DFT results

monoclinic Ag4Au2TaNbSe3S5 (Pm) / HSE06 (remark: doubtful: it includes the strain energy of another functional's geometry) / formation energy referenced to the P-4m2 phases of Ag4Au2TaNbS8 and Ag4Au2TaNbSe8 -2.745 meV/atom
tetragonal TaAu4 (I4/m) / r²SCAN+rVV10 / N(E) within ~0.2 eV of E_F 0.642 states/eV per atom
orthorhombic Cu2ZnSiS2Se2 (Fmm2), (001) plane strained biaxially by -3%, remaining dimensions unchanged / r²SCAN (remark: without LO-TO splitting) / highest phonon wavenumber at q = 0 (without LO–TO splitting) 496 cm⁻¹
tetragonal Ni4Zn3Al (I4/mmm), under 7.5 GPa pressure / r²SCAN / N(E) within ~0.2 eV of E_F 0.326 states/eV per atom
monoclinic Si5Ge3 (Cm) / PET-MAD-S 1.6 (machine-learned potential) / ΔH_f 0.02 eV per atom
scheelite CaWO4, ε_[001] = -3%, uniaxial / OFR2 / energy relative to the unstrained structure 4.709 meV/atom / uniaxial stress σ (positive in tension) -3.677 GPa
tetragonal SrZrPd2 (P4/mmm), under biaxial strain of -1% in the (001) plane / rev-vdW-DF2 / calculated electronic band gap 0.00 eV
monoclinic Ca2ZnN2 (C2/m) / PET-OMat-S (machine-learned potential) / average κ_L at 300 K 3.460 W m⁻¹ K⁻¹ / isotropic average of the lattice thermal conductivity tensor at 300 K in the absence of isotopic disorder 3.503 W m⁻¹ K⁻¹
orthorhombic CdSn3O4 (Amm2), under biaxial strain of +1% in the (001) plane / vdW-DF2 / energy relative to the unstrained structure 1.300 meV/atom / mean biaxial stress (tension positive) 1.002 GPa
monoclinic BaSr3Mg2AsP3 (Cm) / PBEsol / orientationally averaged effective hole mass (harmonic average) 0.462 m_e / highest Gamma-point phonon wavenumber of the calculated cell 318.8 cm⁻¹ / formation energy referenced to the Cm phases of BaSr3Mg2As4 and BaSr3Mg2P4 0.681 meV/atom
tetragonal LiBiOSe (P4/nmm) / MACE-MPA-0+D3(BJ) (machine-learned potential) / ΔH_f -1.26 eV per atom
hexagonal Cu3Ni (P63/mmc) / LAK / calculated electronic band gap 0.00 eV [experiment: Cu0.75Ni0.25 (alloy, Fm-3m): band gap 0 eV (metallic, no gap)]
tetragonal La3RhZn2 (P4/mmm) / PBEsol / volume 24.1 Å3/atom
trigonal Ag3Ga3S3Te2Se (P31m) / rVV10 / N(E) within ~0.4 eV of E_F 0.532 states/eV per atom / elastic constant C11 32.08 GPa / elastic constant C12 32.02 GPa / elastic constant C13 25.83 GPa / elastic constant C33 45.78 GPa / elastic constant C44 4.54 GPa
monoclinic AlTaO4 (P2/c) / r²SCAN / volume 10.1 Å3/atom [experiment: AlTaO4 (C2/m): volume 11.73 Å³/atom (diffraction)]
orthorhombic ScInO3 (Pmn21) / MACE-MPA-0 (machine-learned potential) (remark: doubtful: the cell and its end members may not have kept one structure) / formation energy referenced to the Pnma phases of Sc2O3 and In2O3 23.72 meV/atom
tetragonal TaPd4 (I4/m) / HSE06 / volume 15.2 Å3/atom
Hf2Si3C4Ge (R3m), at 6 GPa / HISS / N(E) within ~0.2 eV of E_F 0.210 states/eV per atom
tetragonal Fe2AlSi (P4/mmm), under biaxial strain of -2.4% in the (100) plane / r²SCAN (remark: without LO-TO splitting) / highest phonon wavenumber at q = 0 (without LO–TO splitting) 431 cm⁻¹
cubic BeZn3S4 (P-43m) / AM05+U / orientationally averaged effective hole mass (harmonic average) 0.472 m_e
trigonal Nb2C (P-3m1), under biaxial strain of +2.4% in the (10-10) plane / r²SCAN / N(E) within ~0.2 eV of E_F 0.341 states/eV per atom / average electron speed at the Fermi level 3.736 10⁵ m/s / energy relative to the unstrained structure 18.56 meV/atom / mean biaxial stress (tension positive) 8.954 GPa
trigonal Hf3TiP4 (P3m1), under 2.5 GPa pressure / r²SCAN / volume 17.1 Å3/atom
rhombohedral RuNi2Ge4 (R-3m) / LDA / N(E) within ~0.2 eV of E_F 0.487 states/eV per atom
tetragonal VZrTa2Ge2 (I4mm) / r²SCAN (remark: without LO-TO splitting) / highest phonon wavenumber at q = 0 (without LO–TO splitting) 276 cm⁻¹